crystal; space group; case; method; remark; total magnetic moment per atom [μB/atom]; measured
rhombohedral Ag2 Au1 Ni1; R3m; -; HISS; doubtful; 0.26; -
Mg2Er; I41/amd; -; DFT-HSE06; -; 1.13; -
monoclinic Ni1 O6 V2; C2/m; -; DFT-HSE06; -; 0.22; -
tetragonal Ba2 F2 O1 Se2 V2; I4/mmm; -; BEEF-vdW; not the ground state; 0.63; -
FePd; I41/amd; +0.5% biaxial strain in the (001) plane; LAK; -; 1.75; unstrained Fe0.5Pd0.5 (alloy, Fm-3m): saturation moment per atom 1.604 μB
orthorhombic S8 Sn1 Ta2 V1; Pmm2; -; DFT (LDA); doubtful; 0.09; -
tetragonal Cu1 Gd1 Ge2 Mn1; I-4m2; -2.4% isotropic strain within the (100) plane; MVS; -; 2.17; -
TaV2MoSe6; R3; at 5 GPa; WC; doubtful; 0.26; -
orthorhombic Cu5 Pd1 V2; C222; -; DFT-PBEsol; not the ground state; 0.36; -
tetragonal Co1 In3 Ni2; P4/mmm; -; DFT-PBEsol; -; 0.09; -
tetragonal Fr2 I5 Mo1 O1; I4mm; -; PBEsol+U; not the ground state; 0.11; -
monoclinic Mn1 Nb1 Te4; P2/m; -; DFT-HSE06; -; 0.71; -
Mn3Mo; Immm; -2.4% biaxial strain in the (001) plane; PBEsol+SOC; -; 0.76; -
monoclinic Co1 Mn2 Ni3; P2/m; using the CoNi3Al2 cell parameters; DFT-HSE06; -; 2.17; -
cubic Co4 Mg1 Sc1; F-43m; -; DFT-r2SCAN; -; 0.94; -
MnTiF6; Fm-3m; +2% uniaxial strain along [111]; DD-RSH-CAM; -; 0.62; -
orthorhombic Fe1 Ge2; Fmmm; -; DFT-HSE06; -; 0.00; -
rhombohedral Cu2 Ir2 Ni1; R-3m; -; PBEsol+SOC; -; 0.01; -
trigonal Hf1 S8 Ti2 V1; P3m1; using the HfZrTi2S8 cell parameters; r2SCAN+rVV10; -; 0.08; -
monoclinic Cd1 I4 V1; C2/m; -; rVV10; -; 0.50; -
cubic Mn1 Pt1 Rh1 Sn1; F-43m; -; AM05+SOC; -; 1.08; -
VPt2Al; Fm-3m; -; LDA (VWN); -; 0.41; -
full-Heusler MnRh2Sb; Fm-3m; -; PBEsol+SOC; -; 1.19; -
orthorhombic B2 Mn3 Pt1; Fmm2; -; optB86b-vdW; -; 1.08; -